DFT results

Formula & Symmetry & Case & experimental value & Method & Remark & Result \\
\hline
tetragonal BaTiO3 & P4mm & +1% biaxial strain in the (100) plane & unstrained BaTiO3 (P4mm): volume = 12.86 Å³/atom (diffraction) & WC & - & mean atomic volume 12.9 Å^3/atom \\
Hf2Ti2S4TeSe3 & - & 2D sheet, uniaxial strain of +0.75% parallel to the shortest primitive vector & - & LDA & doubtful & electron affinity 5.59 eV \\
ZrWMo4N6 & P3m1 & +3% uniaxial strain along [1-100] & - & LDA & - & average DOS within approximately ±0.4 eV of the Fermi level 0.437 states/eV per atom \\
CuPt-type In0.5Ga0.5P & - & under 1 GPa & In0.5Ga0.5P (alloy, F-43m) at ambient pressure: highest zone-centre phonon = 372 cm⁻¹ (infrared transmission) & GFN1-xTB (tight binding) & without LO-TO splitting & highest optical phonon frequency at Γ 351 1/cm \\
TiTa & Cmmm & -0.5% biaxial strain in the (010) plane & - & EAM (force field) & - & total energy per atom referenced to zero strain 0.687 meV per atom; mean biaxial stress (tension positive) -1.245 GPa \\
O3-NaVO2 & - & - & - & PBEsol & not the ground state & average DOS within approximately ±0.2 eV of the Fermi level 0.762 states/eV per atom; Fermi velocity averaged over the Fermi surface 0.928 10⁵ m/s \\
orthorhombic nickel monosilicide & Pnma & under 8 GPa & - & r2SCAN & - & average DOS within approximately ±0.2 eV of the Fermi level 0.239 states/eV per atom \\
GeSi5C5Sn & P3m1 & +2.4% biaxial strain in the (0001) plane, other dimensions held & - & GFN1-xTB (tight binding) & - & average DOS within approximately ±0.4 eV of the Fermi level 0.263 states/eV per atom \\
stannite Cu2HgSnSe4 & I-42m & sheared by +1.5% between the [001] and [110] axes & unstrained Cu2HgSnSe4 (stannite, I-42m): band gap = 0.17 eV (300 K, direct) & PBE & - & computed band gap 0.00 eV \\
W3Ta5 & P2/m & - & - & SCAN & - & average DOS within approximately ±0.2 eV of the Fermi level 0.771 states/eV per atom \\
Sr3Ca3Au2ZnHg & Amm2 & ε_biax = -1.2% in the (001) plane & - & PBEsol & - & maximum first-shell bond length around gold 3.414 Å; strain perpendicular to the (001) plane 1.233 % \\
ordered TiSe1.25Te0.75 & Pm & - & - & r²SCAN+D3(BJ) & - & average of the 6 shortest interatomic distances from the Ti site 2.649 Å \\
Ti2TaWAl8 & Imm2 & -0.75% uniaxial strain along [100] & - & PET-OMat-S (machine-learned potential) & - & total energy per atom referenced to zero strain 0.307 meV per atom; longitudinal stress in uniaxial tension (+) or compression (−) -0.828 GPa \\
cubic barium stannate & - & -0.5% [111] uniaxial strain & unstrained BaSnO3 (cubic perovskite, Pm-3m): smallest direct gap = 3.57 eV (single crystal, 300 K, STEM-EELS) & PBE+SOC & - & computed lowest direct band-gap energy E_dir 1.324 eV \\
mercury telluride & F-43m & - & volume = 34.01 Å³/atom (diffraction) & PET-OMat-S (machine-learned potential) & - & mean atomic volume 37.1 Å^3/atom \\
MgGeO2 & P4/nmm & - & - & PBE & doubtful & hole effective mass m_h* harmonically averaged over directions 2.987 m_0 \\
BaSr2Nb3O9 & P4/mmm & ε_biax = +2.4% in the (110) plane & - & PET-OMat-S (machine-learned potential) & - & mean atomic volume 14.3 Å^3/atom \\
MoReS4 & P-6m2 & - & - & vdW-DF & - & average DOS within approximately ±0.2 eV of the Fermi level 0.631 states/eV per atom \\
nickel oxide & - & 2D sheet, +2% equibiaxial in-plane strain & - & MS2 & - & magnetic moment 0.65 μB/atom \\
FeNiBi2 & Cmmm & - & - & PBEsol & - & mean atomic volume 19.5 Å^3/atom \\
Sn2HfRuO6 & P4/mmm & under 4 GPa & - & PBEsol & - & lattice parameter a 3.971 Å; lattice parameter c 7.971 Å; ρ_calc 8.099 g cm⁻³; average nearest-neighbor distance 2.130 Å; shortest Ru–neighbor distance in the first coordination shell 1.944 Å; maximum first-shell bond length around ruthenium 1.985 Å \\
AlIn2Ga3N6 & Cm & +1% [100] uniaxial strain & - & WC & - & hole effective mass m_h* harmonically averaged over directions 0.322 m_0 \\
EuRh2As2 & I4/mmm & - & - & PBE & doubtful & average DOS within approximately ±0.2 eV of the Fermi level 0.921 states/eV per atom; spin polarization ratio near the Fermi energy 31.13 % \\
Cs2S3 & Cmc21 & +5.4% shear strain between [010] and [001] & - & PBEsol & - & computed band gap 1.28 eV \\
Co3PdSi4 & R3 & - & - & GFN1-xTB (tight binding) & - & bulk modulus K 163 GPa \\
NbMo & Imma & - & - & PET-MAD-S 1.6 (machine-learned potential) & without LO-TO splitting & highest optical phonon frequency at Γ 211 1/cm \\
ZnSnO2 & P4mm & - & - & PBE+D3 & - & hole effective mass m_h* harmonically averaged over directions 0.993 m_0 \\
ordered Ge0.4Si0.6 & C2/m & ε_biax = -1% in the (001) plane & - & GFN1-xTB (tight binding) & doubtful: the gap is so narrow that the bands may be inverted & hole effective mass m_h* harmonically averaged over directions 0.204 m_0 \\
SrPdO2 & P4/mmm & ε_biax = +2% in the (100) plane & - & PBEsol & - & average DOS within approximately ±0.2 eV of the Fermi level 0.529 states/eV per atom; Fermi velocity averaged over the Fermi surface 2.597 10⁵ m/s; total energy per atom referenced to zero strain 6.395 meV per atom; mean biaxial stress (tension positive) 3.701 GPa \\
Cd2InAl3O8 & Cm & - & - & HSE06@PBE & - & computed lowest direct band-gap energy E_dir 2.788 eV \\
Al2PAs & P213 & - & - & PBEsol & - & effective mass of electrons 0.09 m_0 \\
Co3PdFe3 & R3 & - & - & PBEsol & - & magnetic moment 1.85 μB/atom \\